Calculated properties

Formula & Symmetry & experiment & Theory & V/N [A^3/atom] \\
\hline
Cu3CdTi4O12 & Im-3 & volume = 10.09 Å³/atom (diffraction) & PBE & 10 \\
V$_2$H & No. 154 & - & r²SCAN & 10 \\